Simulation summary

BaTe3 (barium tritelluride) in P-421m was studied in PBEsol, where its volume equals 33.3 Å³ per atom.
scandium gallium oxide (ScGaO3) in C2/m was studied in SevenNet-l3i5 (machine-learned potential), where its volume equals 11.4 Å³ per atom.
Within PBE, scandium barium niobium oxide (ScBa2NbO6) in P4/mmm ((001)-plane biaxial strain: -1.6%) is found to have a volume of 14.0 Å³ per atom.
Within PBEsol, WMo intermetallic in R-3m (under an applied pressure of 12 GPa) is found to have a volume of 15.3 Å³ per atom.
Experimentally, SnSb (Fm-3m) has a volume of 28.79 Å³/atom (diffraction). SnSb in P4/mmm was studied in WC, where its volume equals 28.8 Å³ per atom.
Measurements on unstrained SrZrO3 (Pnma) find a volume of 13.79 Å³/atom (diffraction). orthorhombic strontium zirconium trioxide in Pnma ((001)-plane biaxial strain: +0.75%) was studied in rigid-ion Morse (force field), where its volume equals 14.2 Å³ per atom.
cobalt ruthenium silicide (CoRu3Si4) in Pm was studied in PET-OMat-S (machine-learned potential), where its volume equals 13.2 Å³ per atom.
zirconium nitride (Zr8N5) in P-4m2 was studied in PBEsol, where its volume equals 14.6 Å³ per atom.
Within PBE+U, EuPt2Ge2 in P21/c is found to have a volume of 20.0 Å³ per atom.
Within PBE, lead mercury selenide (PbHgSe2) in R-3m (under an applied pressure of 3 GPa) is found to have a volume of 25.7 Å³ per atom.
Within r²SCAN, CSi7 in P3m1 is found to have a volume of 17.6 Å³ per atom.
HgZnSSe in P3m1 was studied in PET-MAD-S 1.6 (machine-learned potential), where its volume equals 24.4 Å³ per atom.
TaMoCo6 in P4/mmm (at 2.5 GPa) was studied in PBEsol, where its volume equals 11.3 Å³ per atom.
Within SevenNet-0 (machine-learned potential), potassium iron selenide (KFeSe2) in C2/c ((001)-plane biaxial strain: +1.5%) is found to have a volume of 29.2 Å³ per atom.
In the lab, Ag2Se (P212121) shows a volume of 19.86 Å³/atom (290 K, diffraction). Within PBEsol, Ag2Se in P21/c is found to have a volume of 20.1 Å³ per atom.
indium gallium arsenide (In2Ga3As5) in I-4m2 was studied in PBEsol, where its volume equals 24.8 Å³ per atom.